Formula; Case; experimental value; Method; Lattice parameter a [Å]; Lattice constant b [Å]; Unit-cell edge length c [Å]; Density ρ [g/cm3]; Average distance from each atom to its closest neighbor [Å]; Shortest Nb–X distance (X in the first shell) [Å]
wolframite InNbO₄; +0.5% uniaxial deformation along [010]; InNbO4 (P2/c): a = 4.843, b = 5.771, c = 5.149 Å (powder X-ray diffraction at ambient conditions, on the paper's own axes); r²SCAN; 4.851; 5.833; 5.154; 6.190; 1.956; 1.885